Compound  Symmetry  Case  measured  Functional  Remark  Volume [Å³/atom]
W2N (ditungsten nitride)  P-31m, no. 162  -  -  r2SCAN  -  12.3
Mg2ZnAs2  Ibam, no. 72  -  -  r2SCAN  -  19.7
BaMoV2O8  P-3m1, no. 164  -  -  PET-OMat-S (machine-learned potential)  -  16.9
Pb2CdSn2S5  R-3m, no. 166  (0001) plane strained biaxially by +0.5%  -  r2SCAN  -  24.6
LaZnHfAs3  P2_1/m, no. 11  +1.2% uniaxial deformation along [001]  -  PET-MAD-S 1.6 (machine-learned potential)  -  23.0
Pb4AsSbBr2  P2/m, no. 10  -  -  PBEsol  -  31.1
Y2GaInN4  Cmmm, no. 65  -  -  r2SCAN  -  13.5
MgCN2 (magnesium cyanamide)  R-3m, no. 166  -3% uniaxial deformation along [0001]  -  PET-OMat-S (machine-learned potential)  -  11.1
Ti4AlSn  P-6m2  -  -  LAK  -  17.9
Fe6Al2PN  C2/m, no. 12  -  -  PBEsol  -  11.1
TiCo6Ge6  P6/mmm, no. 191  -0.75% uniaxial deformation along [0001]  -  r2SCAN  -  12.6
Sr2MnGa2O6  R-3m, no. 166  pressure: 5 GPa  -  r2SCAN  -  13.4
B2 scandium antimonide  -  -  ScSb (Fm-3m): volume 25.05 Å³/atom (diffraction)  PBEsol  -  22.8
RuCrCoGa  F-43m  -  -  r2SCAN-L  -  12.5
Ba3Ag3AuIn2  Cm, no. 8  (100) plane strained biaxially by -0.5%  -  r2SCAN  -  30.1
Na2SiSTe2  I4mm  -  -  PBEsol  -  27.4
K2Ag2TiSe4  C222, no. 21  -  -  SevenNet-l3i5+D3(BJ) (machine-learned potential)  -  26.5
BaSeI  Immm  -  -  HSE06  -  41.7
K2Pd2CoS4  Fmmm, no. 69  ferromagnetic configuration  -  PBEsol  -  22.1
LaScSb  I4/mmm, no. 139  -  -  N12  -  27.4
TiMoS4  P-6m2, no. 187  (0001) plane strained biaxially by -1%  -  GFN1-xTB (tight binding)  doubtful: it relaxed to a cell whose proportions differ from the given one's by over 8%  17.3
La2NiAl4Si2  I4/mmm, no. 139  -  -  PBEsol  -  19.2
MnFe8Pd2Ni  Pmm2  +1.2% uniaxial strain along [001]  -  MACE-MPA-0 (machine-learned potential)  -  12.4
TlGeSbBr6  P312  -  -  PBEsol  -  34.8